DFT results

formula, space group, case, observed, functional, remark, result
Sr2HfMnO6, "P4/mmm, No. 123", +1.2% biaxial strain in the (001) plane, -, DFT (PBEsol), not the ground state, maximum local spin moment 2.710 μ_B; strain-induced change in total energy 4.019 meV atom⁻¹; average in-plane stress (tensile positive) 4.353 GPa
VTaO2Se2, "Cmmm, No. 65", -, -, DFT (r2SCAN), -, maximum local spin moment 1.843 μ_B
Cs2In2Mn2O7, "P-31m, No. 162", -, -, DFT (r2SCAN), -, maximum local spin moment 3.880 μ_B
chromium orthoniobate, "I-4m2, No. 119", +0.5% biaxial strain in the (110) plane, -, DFT (PBEsol), "doubtful: differences from other cells or methods may come from unequal k-meshes, smearings or other settings", maximum local spin moment 2.322 μ_B
ilmenite-type manganese(II) titanate, -, -, "ordered moment = 4.55 μB (powder, for Mn, 4.2 K, neutron diffraction)", rev-vdW-DF2+U, -, maximum local spin moment 4.591 μ_B
SrAs2V2O8, "R-3, No. 148", -, -, DFT (r2SCAN), -, maximum local spin moment 2.480 μ_B
Nb2VFe9, "P63mc, No. 186", -, -, DFT (PBE), -, maximum local spin moment 2.700 μ_B
V4BiO10, "C2/m, No. 12", -, -, PBE+U, -, maximum local spin moment 1.060 μ_B